Task: estimate the r²SCAN+rVV10 result for the (130) surface plane of CdLaCsTe₃ (Cmcm, No. 63).
Answer: surface energy 0.36 J m⁻²

Task: estimate the r²SCAN result for GaHf₃C (Pm3̄m, No. 221).
Answer: theoretical density 11.80 g cm⁻³, energy relative to competing phases 233 meV per atom, energy of cohesion 6.45 eV per atom and electronic density of states at the Fermi level N(EF) 0.40 per eV per atom

Q: What does r²SCAN give for the (103) surface plane of Ti₂HfN₂ (Immm, No. 71) (remark: on (103), with the saddle 0.43 eV below the gas)?
A: The r2SCAN H₂O(g) dissociative chemisorption barrier is 0.00 eV.

Task: estimate the HSE result for ordered In₀.₅Ga₁.₅O₃ (Cm, No. 8).
Answer: theoretical Eg (direct) 3.74 eV and theoretical electronic band gap Eg with SOC included 3.67 eV
Measurements on In0.5Ga1.5O3 (alloy, monoclinic beta-Ga2O3 type (dominant), C2/m) find a band gap of 4.55 eV (film).

Task: estimate the r²SCAN result for Cu₂SiTeS₂ (Imm2, No. 44) (remark: with spin-orbit coupling).
Answer: energy relative to competing phases 31 meV per atom

Task: estimate the r²SCAN result for ThLu₃ (P6₃/mmc, No. 194).
Answer: formation enthalpy 0.05 eV per atom

Task: estimate the G0W0 from r²SCAN (with r²SCAN's spin-orbit coupling added) result for SnInS₃ (P3̄1m, No. 162).
Answer: theoretical lowest direct energy gap at the G0W0 level including spin–orbit interaction 1.94 eV and smallest vertical gap minus band gap by single-shot GW including spin-orbit effects 0.74 eV

Task: estimate the r²SCAN result for Pt₈MgCa₃ (R3m, No. 160).
Answer: theoretical density 12.75 g cm⁻³, energy relative to competing phases 47 meV per atom, energy of cohesion 5.34 eV per atom and electronic density of states at the Fermi level N(EF) 0.62 per eV per atom

Task: estimate the r²SCAN result for CaCuGa (C2/m).
Answer: net spin moment 0.00 μ_B/atom

Task: estimate the r²SCAN result for D022 TlPd₃.
Answer: mean atomic volume 16.6 Å3/atom
Measurements on TlPd3 (I4/mmm) find a volume of 16.11 Å³/atom (diffraction).

Q: What does r²SCAN+U give for Ni₃LiO₄ (Pm3̄m, No. 221)?
A: The K0 is 197 GPa.

Task: estimate the the Bethe-Salpeter equation (on r²SCAN's bands, from HSE06's gap) result for SbB₃O₆ (C2, No. 5) (gap: HSE06).
Answer: optical gap (first bright exciton, based on the HSE06 fundamental gap) 4.71 eV